Calculated properties

InLi7O4 [C2/m] / DFT (PBE) / mean atomic volume 13.2 Å3/atom
cubic aluminum trifluoride / MACE-MPA-0 (machine-learned potential) / mean atomic volume 12.1 Å3/atom; vs observed: AlF3 (R-3c): volume 10.90 Å³/atom (diffraction)
CuRh2O4 [Fd-3m] / PET-OMat-S (machine-learned potential) / mean atomic volume 11.3 Å3/atom; vs observed: CuRh2O4 (I41/amd): volume 10.76 Å³/atom (295 K, diffraction)
Ca2ZrTiO6 [P4/mmm], at 3 GPa / rigid-ion Morse (force field) / mean atomic volume 12.6 Å3/atom
SnZnS2 [P-6m2], at 0.5 GPa / optB88-vdW / mean atomic volume 26.9 Å3/atom
SrFe2ZrO6 [R32] / rigid-ion Morse (force field) / mean atomic volume 11.4 Å3/atom
Pb2TiHfO6 [P4/mmm], at 2 GPa / PET-MAD-S 1.6 (machine-learned potential) / mean atomic volume 13.0 Å3/atom
HfZrTi2O8 [C222] / DFT (PBEsol) / mean atomic volume 12.7 Å3/atom
In2Ga5AlP8 [P3m1] / PET-OMAD-S (machine-learned potential) / mean atomic volume 21.5 Å3/atom
La8Ni3MnO17 [C2] / PBE+U / mean atomic volume 13.6 Å3/atom
C [R-3m] / GFN1-xTB (tight binding) / mean atomic volume 8.7 Å3/atom; vs observed: C (Fd-3m): volume 5.67 Å³/atom (283 K, diffraction)
GeSn5N8 [F-43m], -1.5% uniaxial strain along [001] / SCAN / mean atomic volume 12.6 Å3/atom